| Crystal | Space group | Case | Functional | Result | observed |
|---|---|---|---|---|---|
| ZrTiSi2 | Pmn21 | -1.2% biaxial strain in the (001) plane | GGA-PBE | volume 16 Å³/atom | - |
| CSi7 | Amm2 | - | MACE-MPA-0 (machine-learned potential) | volume 18 Å³/atom | - |
| hexagonal Dy10FeGa3 | P63/mmc | - | GGA-PBE | volume 26 Å³/atom | - |
| SnGa4Se7 | Pc | -1% uniaxial strain along [001] | vdW-DF-C09 | theoretical direct band gap 1.753 eV | unstrained SnGa4Se7 (Pc): band gap = 2.55 eV |